DFT results

Crystal  Space group  Case  Functional  Remark  Result  experiment
MgHf2Ni2  P4/mbm  (100) surface, 3.6 Å film  GGA-PBEsol  -  theoretical band-gap energy 0.0 eV  -
RhAl2  P-62m  (10-10) surface, 12.3 Å film  GGA-PBEsol  -  surface energy 1.9 J/m²  -
rock-salt InP  Fm-3m  -  r2SCAN+rVV10  -  mean density of states in a window of roughly ±0.4 eV centred on EF 0.454 states/eV per atom  -
MgGa12  Im-3  (001) surface, 3.9 Å film  HSE06  doubtful  mean density of states in a window of roughly ±0.2 eV centred on EF 0.376 states/eV per atom  -
Bi3Ca6N2SbSc2  C2  -  GAM  -  E_f -0.6 eV atom⁻¹  -
Ti5MoZn4 intermetallic  P4/mmm  neutral Ti monovacancy (VTi) (site 3 of 3), 40-atom supercell  r2SCAN+rVV10+SOC  -  mean density of states in a window of roughly ±0.4 eV centred on EF 0.826 states/eV per atom  -
Sc3RhNi2Sn3 intermetallic  -  (10-10)-oriented film, thickness t ≈ 13 Å (ordered-cell indices)  optB88-vdW  -  work function φ 4.0 eV  -
Bi4Co2Hf3Sc5Zr4  Amm2  -  MACE-MPA-0 (machine-learned potential)  -  V/N 22 A^3/atom  -
RhCu2Al3 intermetallic  P-3m1  neutral interstitial N (N_i), 36-atom supercell, referenced to the pure elements  SCAN+rVV10  doubtful: it includes the strain energy of another functional's geometry  E_form 0.8 eV  -
Bi (10-11) surface  P6_3/mmc  7.7 Å thick  GAM  -  work function φ 4.2 eV  Bi (A7, R-3m): work function 4.36 eV (photoelectric)
ClCsF2  R-3m  S incorporated on the Cl sublattice (SCl), on 1 of 8 sublattice sites  r²SCAN  -  substitutional energy 1.0 eV  -
rutile-type O2Si  -  Se incorporated on the Si sublattice (SeSi), on 1 of 8 sublattice sites  HSE06  -  theoretical max. energy gap near EF 4.222 eV; theoretical E_gap (HOMO-LUMO) 4.222 eV  undoped O2Si (P42/mnm): optical gap 8.75 eV (single crystal, 290 K, optical absorption threshold)
Rh4Al intermetallic  I4/m  -  HSE06  -  bulk modulus K 252 GPa  -
lead tin telluride (PbSn2Te3)  Immm  (010) face, 15.9 Å thick  PET-OMat-S (machine-learned potential)  -  surface energy 0.1 J/m²  -
BaSn3 intermetallic  -  (0001)-oriented film, t ≈ 8 Å, outermost Sn atoms replaced with Pb  rVV10  -  theoretical band-gap energy 0.0 eV  -
lithium oxide (LiO)  P-6m2  -  r2SCAN+D4  -  theoretical direct band gap 2.913 eV  LiO (P63/mmc): optical gap 3.0 eV (powder, 295 K, UV/Vis diffuse reflectance)
PtS2Se2Ta  -  Cl incorporated on the Se sublattice (ClSe) (next to 2 Pt and 1 Ta) in a sheet, 25% Cl doping  HSE06  -  mean density of states in a window of roughly ±0.4 eV centred on EF 0.249 states/eV per atom  -
magnesium platinum germanide (Mg3Pt12Ge)  P4/mmm  neutral Ge on the Pt site (GePt) (site 2 of 5), 32-atom supercell, referenced to the pure elements  r2SCAN+D3(BJ)-ATM  -  E_form 0.8 eV  -
Cl2PRh  -  Si incorporated on the P sublattice (SiP) in a sheet, on 1 of 9 sublattice sites  MACE-MPA-0+D3(BJ) (machine-learned potential)  -  substitutional energy -0.1 eV  -
AgTlS  Pnma  (010) surface, 6.5 Å film  MS0  -  electron affinity (EA) 3.8 eV  -
RhCo2 intermetallic  P4/nmm  (100) face, 3.9 Å thick  HSE06  doubtful: it includes the strain energy of another functional's geometry  surface energy 2.1 J/m²  -
lutetium scandium aluminum oxide (Lu2ScAlO6)  C2/m  Zr incorporated on the Sc sublattice (ZrSc), on 1 of 4 sublattice sites  r2SCAN+D3(BJ)-ATM  -  substitutional energy 2.5 eV  -
AgCd4CuGa2Se8  Pm  -  TPSSh  -  theoretical band-gap energy 1.1 eV  -
Cd6S5Te (100) surface  C2  6.3 Å thick  WC  -  ionization potential 5.5 eV  -